L12 PtNi3 in Pm-3m, -2% (110) biaxial strain; MGGAC; magnetization M 0.71 Bohr magnetons per atom; vs expt.: unstrained PtNi3 (Cu3Au type (L1_2), ordered, Pm-3m): saturation moment per atom = 0.38 μB (annealed, ordered; extrapolated to 0 K)
In in Cmcm; HSE12s; calculated band gap 0.00 eV; vs expt.: In (I4/mmm): band gap = 0 eV (a metal, no gap)
Co2PtNi in I4/mmm, -2% biaxial strain in the (100) plane; rMS-RPBEl; magnetization M 1.22 Bohr magnetons per atom
Ta-Ni-Al compound Ta2NiAl3 in P63/mmc; SevenNet-l3i5 (machine-learned potential); E_f -0.46 eV per atom
scandium aluminum nitride (Sc2AlN3) in I4/mmm, P = 4.5 GPa; PET-MAD-S 1.6+D3(BJ) (machine-learned potential) (remark: without LO-TO splitting); highest optical phonon frequency at Γ 759 cm^-1
zinc molybdate (ZnMoO4) in P2/c; DFT (PBEsol) (remark: doubtful: two programs disagree under PBEsol); average lattice thermal conductivity at 300 K 3.549 W/mK; direction-averaged lattice contribution to the thermal conductivity at 300 K with every element isotopically pure 3.577 W/mK
calcium tin lead telluride (Ca3Sn2PbTe6) in C2/m, -0.5% (001) biaxial strain; DFT (PBEsol); calculated min. direct gap 0.393 eV
fcc copper, shear strain of +1.8% between the [001] and [110] directions; HSEsol; N(E) within ~0.2 eV of E_F 0.224 states/eV per atom; average Fermi velocity 14.50 10⁵ m/s; E(ε) − E(0) 0.635 meV atom⁻¹; shearing stress (τ) 0.906 GPa